Computed values

## Na2Te (Fm-3m), (110) surface, 7.8 Å film
HSE06@PBE results
computed band gap: 2.57 eV

## AgAl (Pm), neutral point defect V_Ag (site 4 of 4), 32-atom cell, Ag-rich growth conditions
PET-OMAD-S (machine-learned potential) results
defect formation energy: 0.66 eV

## TaIn3 (Fm-3m)
revPBE results
density of states within about 0.4 eV of the Fermi level: 1.204 states/eV per atom

## (010)-oriented Nb2SC surface (Imm2), 9.5 Å thick
DFT (PBE) results
surface energy: 2.25 J/m²

## tetragonal SrTiO3 (I4/mcm)
PBE0 results
computed band gap: 4.12 eV
experiment: band gap 3.22 eV (perovskite, single crystal, 8 K, photoluminescence)

## NaCl-type CsCl, neutral point defect V_Cl, calculated in a cell of 32 atoms
HSE06@PBE results
computed widest gap near the Fermi level: 4.923 eV
computed gap between filled and empty levels: 0.482 eV
largest spin moment on one atom: 0.007 μB
experiment: undoped CsCl (Pm-3m): band gap 8.3 eV

## MgZnSn2O6 (R3)
DFT (PBE) results
computed band gap: 1.82 eV

## (100)-oriented C11b Cr2Al surface (I4/mmm), 7.3 Å thick
DFT (PBEsol) results
remark: doubtful
density of states within about 0.2 eV of the Fermi level: 1.244 states/eV per atom

## MoWO6 (P4mm)
SevenNet-0 (machine-learned potential) results
remark: doubtful: the cell and its end members may not have kept one structure
energy of mixing from WO3 and MoO3 in the P4/nmm structure: 0.834 meV/atom

## (110)-oriented zinc-blende AlAs surface (F-43m), 4.1 Å thick
DFT (PBE) results
surface energy: 0.57 J/m²

## (100)-oriented BaBiO2Br surface (I4mm), 8.1 Å thick
HSE06 hybrid DFT results
computed smallest direct gap: 3.037 eV

## GaAl2BN4 (Fmm2)
HSE06@PBE results
computed widest gap near the Fermi level: 4.078 eV
computed gap between filled and empty levels: 4.078 eV